r2SCAN+rVV10 predicts that MnAgAl2 (space group #123) has a density of electronic states g(E) within roughly 0.4 eV on either side of the Fermi level of 0.352 states/eV per atom, a spin polarization ratio near the Fermi energy of -8.83 % and a largest on-site spin moment of 3.082 μB.
MACE-MPA-0 (machine-learned potential) gives PdCrO4 (space group I41md) an atomic volume of 11 Å³/atom.
hybrid DFT (HSE06) gives cuprous chromite (space group #63) a theoretical largest Eg near the Fermi energy of 3.265 eV, a theoretical occupied-unoccupied gap of 3.265 eV and a largest on-site spin moment of 2.577 μB. Experimentally, CuCrO2 (R-3m) has an ordered moment of 2.8 μB (single crystal, for Cr, 5 K, neutron diffraction). Experimentally, CuCrO2 (R-3m) has a band gap of 3.2 eV.
PET-OMAD-S (machine-learned potential) gives the (100) surface plane of BaZn2InSn (space group #129) (9.3-Å-thick slab) a surface formation energy of 0.7 J/m².
MACE-MPA-0 (machine-learned potential) gives Cd3Zn2SeTe2S2 (space group #6) a K0 of 44 GPa.
r2SCAN+rVV10 gives the Ge_{Al} defect in In5AlN5As (space group #156) (1 out of 4) a ΔE_sub of 3.2 eV.
DFT (PBEsol) predicts that Ca2NiC2 (space group P-3m1) has a density of electronic states g(E) within roughly 0.2 eV on either side of the Fermi level of 0.533 states/eV per atom, a Hill shear modulus of 24.04 GPa, a Young's modulus (Voigt–Reuss–Hill average) of 65.58 GPa, a C11 of 101.2 GPa, a C12 of 48.44 GPa and a C13 of 28.15 GPa.
DFT (r2SCAN) gives Nb substituting for V in Y2VO5 (space group C2/c) (1 in 4) a unit-cell parameter a of 15.23 Å, a lattice parameter b of 6.762 Å, a unit-cell parameter c of 10.27 Å, a ⟨dNN⟩ (dopant site, 4-fold coordination) of 1.879 Å and a change in average atomic volume of 0.492 %.
DFT (r2SCAN) gives Nb2IrAl3 (space group #194) a mass per unit volume of 8.234 g/cm3, a ⟨dNN⟩ of 2.612 Å, a unit-cell parameter a of 5.175 Å, a unit-cell parameter c of 7.981 Å and an average bond length from Nb to its 16 closest atoms of 3.011 Å.
r2SCAN+D4+SOC gives a B-on-Zn substitution (site 1 of 4) in Zn4Cd2SeTe5 (space group P1) (substituted fraction x = 1/8) a ΔE_sub of 3.6 eV.
DFT-LDA predicts that the Se_{I} defect (site 3 of 6) in magnesium iodide (space group #156) (1 out of 24) (remark: doubtful: it includes the strain energy of another functional's geometry) has a ΔE_sub of 2.2 eV.
hybrid DFT (HSE06) predicts that the Sn_{Ge} defect in germanium dioxide (space group #46) (x_Sn = 25%) has a unit-cell parameter c of 5.260 Å, a ⟨dNN⟩ (dopant site, 4-fold coordination) of 1.931 Å and a change in average atomic volume of 7.638 %.
DFT (PBEsol) predicts that Pb substituting for Cu in BaCu2GeSe4 (space group P3121) (1 in 6) has a ΔE_sub of 0.7 eV.
rVV10 predicts that Ge substituting for Te in 2H-WTe2 (space group P63/mmc) (1 in 16) has a theoretical largest Eg near the Fermi energy of 0.387 eV and a theoretical occupied-unoccupied gap of 0.387 eV. When WTe2 (1T' monolayer, Pmn21) is measured, the band gap is 0.06 eV (monolayer, film, ARPES).
DFT (PBEsol) gives KErTe2 (space group #166) a unit-cell parameter a of 4.416 Å, a unit-cell parameter c of 24.37 Å, a mass per unit volume of 5.586 g/cm3, a ⟨dNN⟩ of 3.165 Å and an average bond length from Er to its 6 closest atoms of 3.060 Å. In experiments on KErTe2 (R-3m), a = 4.41, c = 24.27 Å (diffraction).
DFT-LDA gives the (110) surface plane of TiNb (space group #221) (13.7-Å-thick slab) a vacuum work function of 4.2 eV.
hybrid DFT (HSE06) gives Zr6CuGa2 (space group #157) a density of electronic states g(E) within roughly 0.4 eV on either side of the Fermi level of 0.810 states/eV per atom.
DFT (r2SCAN) gives CoRu8 (space group #12) a density of electronic states g(E) within roughly 0.4 eV on either side of the Fermi level of 1.089 states/eV per atom.
MACE-MPA-0 (machine-learned potential) predicts that the neutral v_{Si} defect (next to 3 Ge and 1 Si) in Sn4GeSi3 (space group #160) (pure-element reservoirs, 32-atom supercell) has a defect formation enthalpy ΔHf of 1.6 eV.
r2SCAN-L predicts that the Pt_{Ag} defect in AgTaS3 (space group #63) (1 out of 6) has a density of electronic states g(E) within roughly 0.4 eV on either side of the Fermi level of 0.184 states/eV per atom.
mBEEF gives the neutral v_{Co} defect in XA-type Fe2CoSi (pure-element reservoirs, 32-atom supercell) (remark: doubtful: it includes the strain energy of another functional's geometry) a defect formation enthalpy ΔHf of 2.2 eV.
DFT (r2SCAN) gives Ti4TaAl5 (space group #123) an atomic volume of 16 Å³/atom.
r2SCAN+rVV10 gives the (10-10) surface plane of Nb2V3Al (space group #194) (4.2-Å-thick slab) a surface formation energy of 3.0 J/m².
hybrid DFT (HSE06) predicts that the (100) surface plane of W2Al5 (space group #127) (4.6-Å-thick slab) has a theoretical band gap of 0.0 eV.